Simulation summary

Compound & Symmetry & Case & Method & Remark & Result & experiment \\
\hline
Al6 As5 Ga1 P2 & R3m & neutral As vacancy defect (Vac$_\text{As}$) (site 1 of 5), 42-atom cell, from the pure elements & MACE-MPA-0 (machine-learned potential) & - & formation enthalpy 2.9 eV & - \\
O6 S1 Se2 Yb6 & P$\bar{3}$1m & - & r²SCAN & - & directionally averaged hole effective mass (harmonic mean) 0.684 m_0; median optical excitation energy 7.795 eV; excess enthalpy over a mechanical mixture of P$\bar{3}$m1 Yb$_2$O$_2$Se and P$\bar{3}$m1 Yb$_2$O$_2$S 4.766 meV/atom & - \\
Sc3In2Al3N8 & P2/m & neutral In vacancy (site 2 of 2), 32-atom cell & r²SCAN & - & average displacement of first-nearest-neighbor atoms away from the defect site 0.035 angstrom; largest displacement of a host atom 0.123 angstrom & - \\
As6 Ga7 In1 P2 & Cm & Bi incorporated on the As sublattice (Bi$_\text{As}$) (site 3 of 6), 1 in 12 & r²SCAN & - & substitution energy E$_{sub}$ 1.3 eV & - \\
Al2 La2 Pd1 & C2/m & - & rev-vdW-DF2 & - & density of states within about 0.2 eV of the Fermi energy 0.801 states/eV per atom & - \\
Lu2 Pt1 & Pnma & - & r2SCAN-L & - & density of states within about 0.4 eV of the Fermi energy 0.851 states/eV per atom & - \\
As2 Ca1 K2 Mg1 & P$\bar{4}$m2 & - & r²SCAN & - & a-axis length 4.803 angstrom; lattice parameter c 7.759 angstrom & - \\
K2 Mo2 O8 Pb1 & R$\bar{3}$m & - & r²SCAN & - & heat of formation -2.2 eV per atom & - \\
aluminium nitride & F$\bar{4}$3m & Pd incorporated on the Al sublattice (Pd$_\text{Al}$), 1 in 27 & PBEsol & - & substitution energy E$_{sub}$ 6.9 eV & - \\
Al1 Ce1 H2 Ir1 & P6$_3$/mmc & neutral H vacancy defect (Vac$_\text{H}$), 30-atom cell, from the pure elements & HSE06 & doubtful: it includes the strain energy of another functional's geometry & formation enthalpy -3.2 eV & - \\
Au1 Ga1 Zr6 & Pm$\bar{3}$ & Al incorporated on the Ga sublattice (Al$_\text{Ga}$), 1 in 4 & HSE12 & - & density of states within about 0.4 eV of the Fermi energy 0.609 states/eV per atom & - \\
Mg4ScSe5 & I4/mmm & (100) surface, 3.8 Å film & r²SCAN & - & surface energy σ 0.7 J/m² & - \\
LaIr2O6 & P-31m & - & HSE06 & doubtful: it includes the strain energy of another functional's geometry & heat of formation -1.5 eV per atom & - \\
Sr2ZnSb2 & Cmc21 & (100) surface, 6.9 Å film & r²SCAN & - & mean nearest-neighbour distance 2.874 angstrom; extent of the slab's atomic coordinates along the surface normal 5.045 angstrom; minimum atomic pair distance r$_{min}$ 2.619 angstrom & - \\
half-Heusler ScNiSb & F-43m & - & r²SCAN & - & a-axis length 6.084 angstrom & a = 6.07 Å (X-ray diffraction) \\
SrMoF6 & P312 & - & LC-ωPBE & doubtful & calculated width of the largest electronic gap close to E$_F$ 8.566 eV & - \\